Crystal  Space group  Case  Functional  Remark  Highest phonon wavenumber at q = 0 (without LO–TO splitting) [1/cm]  experiment
ordered Ta0.25Nb0.75P  Cmmm, orthorhombic  -  PET-MAD-S 1.6 (machine-learned potential)  doubtful: it relaxed to a cell whose proportions differ from the given one's by over 8%; without LO-TO splitting  361  -
cubic perovskite KMgF3  Pm-3m  -  RPBE  without LO-TO splitting  378  highest zone-centre phonon 456.7 cm⁻¹ (single crystal, infrared reflectivity at room temperature)
CsTlF2  P4/mmm  -  DFT-PBEsol  without LO-TO splitting  191  -
chalcopyrite cadmium germanium diarsenide  -  (001) in-plane biaxial strain of -0.75%  MACE-MPA-0 (machine-learned potential)  without LO-TO splitting  233  CdGeAs2 (I-42d): highest zone-centre phonon 274 cm⁻¹ (at room temperature, by Raman scattering, on a slice of an ingot)